Computed values

* tetragonal Bi2ClNdO4 [P4/mmm]: r²SCAN (remark: 4f moments left out) magnetic moment per atom 0.0 μB per atom
* triclinic Ba18CdO54Sr35 [P1]: r²SCAN magnetic moment per atom 0.0 μB per atom
* FeCuSb [P4/nmm]: r²SCAN magnetic moment per atom 0.9 μB per atom [experiment: saturation moment per atom = 0.5667 μB (polycrystal, 2 K, SQUID magnetometry)]
* monoclinic Ag2CdSSe3Sn [Cm]: r2SCAN+rVV10 magnetic moment per atom 0.0 μB per atom
* orthorhombic CuNiO4Pd [Imma]: r2SCANh magnetic moment per atom 0.0 μB per atom
* orthorhombic Be2CdTe3 [Fdd2]: r2SCAN+rVV10 magnetic moment per atom 0.0 μB per atom
* orthorhombic La3Sn4 [Cmcm]: PBEsol magnetic moment per atom 0.0 μB per atom
* orthorhombic GaLaO5Sr2 [Ima2]: HSE06 magnetic moment per atom 0.0 μB per atom
* tetragonal Al5PtY [P4/mmm]: r²SCAN magnetic moment per atom 0.0 μB per atom
* tetragonal CaCo4CsP4 [P4/mmm]: PBEsol magnetic moment per atom 0.0 μB per atom
* TaRu3 [P-6m2]: r²SCAN magnetic moment per atom 0.0 μB per atom
* hexagonal CuKSe [P63/mmc]: r²SCAN magnetic moment per atom 0.0 μB per atom
* Ag8AlRh7S16 [C2/m]: r2SCANh magnetic moment per atom 0.0 μB per atom
* monoclinic CdHg2I6 [C2/c]: r2SCAN+rVV10 magnetic moment per atom 0.0 μB per atom
* tetragonal EuOs2P2 [I4/mmm]: r²SCAN magnetic moment per atom 1.4 μB per atom
* monoclinic Ag2O6TeZn2 [C2/m]: r²SCAN magnetic moment per atom 0.0 μB per atom